{"compound": "2H-CuAlO2", "space_group": "P63/mmc", "system": "+1.6% biaxial strain in the (10-10) plane", "method": "DFT-PBEsol", "volume per atom [Å³/atom]": 10.2, "experiment": "unstrained CuAlO2 (P63/mmc): volume 9.99 Å³/atom (diffraction)"}
{"compound": "C3Nb2V", "space_group": "P4/mmm", "method": "DFT-r2SCAN", "volume per atom [Å³/atom]": 10.6}
{"compound": "cubic BaFeO3", "space_group": "Pm-3m", "system": "+2.4% biaxial strain in the (111) plane", "method": "DFT-HSE06", "volume per atom [Å³/atom]": 12.7, "experiment": "unstrained BaFeO3 (R3m): volume 13.08 Å³/atom (293 K, diffraction)"}
{"compound": "BCu2GaSe2Te2", "space_group": "C2", "method": "DFT (LDA)", "volume per atom [Å³/atom]": 21.1}
{"compound": "C6NbTi5", "space_group": "P-3m1", "system": "uniaxial [0001] strain of +3%", "method": "GFN1-xTB (tight binding)", "volume per atom [Å³/atom]": 9.5}
{"compound": "AsBaCaF", "space_group": "P4/nmm", "method": "r2SCAN+SOC", "volume per atom [Å³/atom]": 26.8}
{"compound": "vacancy-ordered double perovskite cesium hexachloroplatinate", "system": "at p = 3 GPa", "method": "TPSS", "volume per atom [Å³/atom]": 26.9, "experiment": "Cs2PtCl6 (Fm-3m) at ambient pressure: volume 29.35 Å³/atom (diffraction)"}
{"compound": "In3Ga2B2P7", "space_group": "R3m", "method": "r2SCAN+SOC", "volume per atom [Å³/atom]": 20.1}
{"compound": "cinnabar (HgS)", "space_group": "P3221", "system": "-1.6% biaxial strain in the (11-20) plane", "method": "DFT (LDA)", "volume per atom [Å³/atom]": 21.6, "experiment": "unstrained HgS (P3221): volume 23.55 Å³/atom (diffraction)"}
{"compound": "Au4BaPt", "space_group": "Cmmm", "system": "at p = 4 GPa", "method": "DFT-r2SCAN", "volume per atom [Å³/atom]": 20.8}
{"compound": "AuTa", "space_group": "P4/nmm", "system": "(4+4) SL", "method": "SCAN", "volume per atom [Å³/atom]": 17.2}
{"compound": "NbPtTa", "space_group": "Fmmm", "method": "DFT-PBEsol", "volume per atom [Å³/atom]": 17.3}
{"compound": "ZnCd3SSe2Te", "space_group": "Cm", "system": "+1% uniaxial strain along [010]", "method": "DFT-HSE06", "volume per atom [Å³/atom]": 28.0}
{"compound": "NdNiSi3", "space_group": "I4mm", "method": "DFT-PBEsol", "volume per atom [Å³/atom]": 15.8}
{"compound": "τ-manganese aluminum", "method": "SCAN", "volume per atom [Å³/atom]": 13.2}
{"compound": "InGaN2", "space_group": "P3m1", "system": "at 3 GPa", "method": "PET-OMAD-S (machine-learned potential)", "volume per atom [Å³/atom]": 13.2}